First-principles data

MoTaS2Se2 (P3m1, No. 156) by r²SCAN+rVV10 => electronic density of states near the Fermi level (within about 0.4 eV) 0.338 states/eV per atom
ordered Si0.5Ge0.5 (P-6m2, No. 187), (0001)-oriented surface, 19.4 Å film, hydrogen-capped by r²SCAN => surface energy referenced to the bulk and molecular H2 0.288 J m⁻²
ordered Sn0.5Si0.5O2 (P-421m, No. 113) by HSE06+D3(BJ)-ATM => calculated E_g (direct) 3.586 eV
Sc5Al3N8 (Cmm2) by GGA-PBEsol (remark: doubtful) => conduction-band effective mass 0.33 m₀
Ba3PbTi4O12 (I4mm) by PBE+U (remark: doubtful: it relaxed to a cell whose proportions differ from the given one's by over 8%) => mean atomic volume 13.2 Å³/atom
low quartz (SiO2) by non-SCC DFTB (tight binding) => mean atomic volume 12.3 Å³/atom; vs experiment: volume 12.56 Å³/atom (diffraction)
Ba2LaNbO6 (C2/m, No. 12), Sr-for-La substitution, 1 in 4 by vdW-DF => total magnetic moment per cell 0.962 μ_B, largest local spin magnetic moment μ_spin 0.075 μ_B
ordered Na0.5Li0.5MgVO4 (Amm2, No. 38) by CHGNet 0.3.0 (machine-learned potential) => bulk modulus B 72 GPa
β-Ga2O3, (001)-oriented surface, 22.6 Å film by GGA-PBEsol => specific surface energy 1.24 J m⁻²
PbSi2 (P3m1, No. 156), (11-20)-oriented surface, 4.2 Å film by rev-vdW-DF2 => valence band maximum below the vacuum level 5.02 eV
Li2TaNbO6 (Amm2), (010) surface, 9.8 Å film by GGA-PBE => CBM depth below vacuum 4.56 eV
Hf5TiC6 (C2/m) by GGA-PBEsol => mean atomic volume 11.9 Å³/atom
CsAuSe (Cmcm, No. 63), neutral antisite Cs on the Au sublattice, 24-atom cell by GGA-PBE => calculated largest gap near E_F 1.654 eV, calculated gap between the highest occupied and lowest unoccupied levels 1.654 eV
Sb2AsPO10 (C2) by SevenNet-l3i5 (machine-learned potential) => formation enthalpy -1.48 eV atom⁻¹
HfZrS3Se (Pm) by PET-MAD-S 1.6+D3(BJ) (machine-learned potential) (remark: without LO-TO splitting) => highest Γ-point phonon frequency 317 cm-1
ordered Hf2.5Zr0.5N2 (Pm, No. 6) by PET-MAD-S 1.6 (machine-learned potential) => v_t (polycrystal) 3.056 km/s, θ_D^el 419.0 K
MgGeO3 (C2/m, No. 12), (100)-oriented surface, 18.5 Å film by GGA-PBEsol => valence band maximum below the vacuum level 7.92 eV
GeC3 (Imm2, No. 44), (100)-oriented surface, 7.1 Å film by GGA-PBEsol => specific surface energy 0.51 J m⁻²
PtNi3Ge2Si2 (Pm, No. 6), Cu-for-Ni substitution (site 6 of 6), 8.33% Cu by RPBE => electronic density of states near the Fermi level (within about 0.4 eV) 0.315 states/eV per atom
Nb2W3Mo2 (R3m, No. 160), neutral antisite W on the Mo sublattice (next to 4 Nb and 4 W), 28-atom cell, from the pure elements by GGA-PBEsol => formation energy 0.08 eV
Se (P3121, No. 152), Bi substitutional, under -2.25% of biaxial strain in the (0001) plane, 1 in 27 by GGA-PBEsol => a-axis length 3.974 Å, length of lattice vector c 5.204 Å, mean dopant–neighbour distance over the 2 closest atoms 2.745 Å, per-atom volume change ΔV/V_0 0.621 %
breithauptite (NiSb), (11-20)-oriented surface, 3.9 Å film by GGA-PBEsol => specific surface energy 0.94 J m⁻²
BaZrO3 (I4/mcm), Sb substituting for Zr, 1 in 6 by GGA-PBE => substitutional energy 7.10 eV
PdNiGeSi (Pmn21), (100) surface, 6.9 Å film by GGA-PBEsol => specific surface energy 1.63 J m⁻²
Rb2ClI (P4/mmm), Te substituting for Cl, 1 in 8 by GGA-PBEsol => total magnetic moment per cell 1 μ_B
ordered Ga0.2Al0.8Sb (Cm, No. 8), S-for-Sb substitution (next to 4 Al), 1 in 15 by r²SCAN => a-axis length 7.489 Å, unit cell dimension b 21.64 Å, length of lattice vector c 4.365 Å, mean dopant–neighbour distance over the 4 closest atoms 2.504 Å, per-atom volume change ΔV/V_0 -1.689 %
CaBrCl (P2/m, No. 10), (110)-oriented surface, 10.6 Å film by DFT-LDA => valence band maximum below the vacuum level 6.84 eV
ScAl3N4 (P-43m) by GGA-PBE => maximum phonon frequency at Γ (simulation cell) 699.3 cm-1, formation energy referenced to the F-43m phases of AlN and ScN 84.28 meV/atom
ordered Ta0.25Nb0.75 (Fm-3m, No. 225), (110)-oriented surface, 9.4 Å film by r²SCAN => electronic density of states near the Fermi level (within about 0.2 eV) 1.300 states/eV per atom
Ag2CuIn (P3m1, No. 156) by PET-OMAD-S (machine-learned potential) => lowest optical phonon frequency at Γ (imaginary shown as negative) 53.54 cm-1
hexagonal diamond Si, neutral interstitial O atom, 36-atom cell by GGA-PBE => calculated largest gap near E_F 0.421 eV, calculated gap between the highest occupied and lowest unoccupied levels 0.421 eV; vs experiment: undoped Si (4-layer polytype, P63/mmc): band gap 1.2 eV (optical transmission)
wurtzite MgTe, neutral Te vacancy, 36-atom cell, Mg-rich by MACE-MPA-0 (machine-learned potential) => formation energy 1.93 eV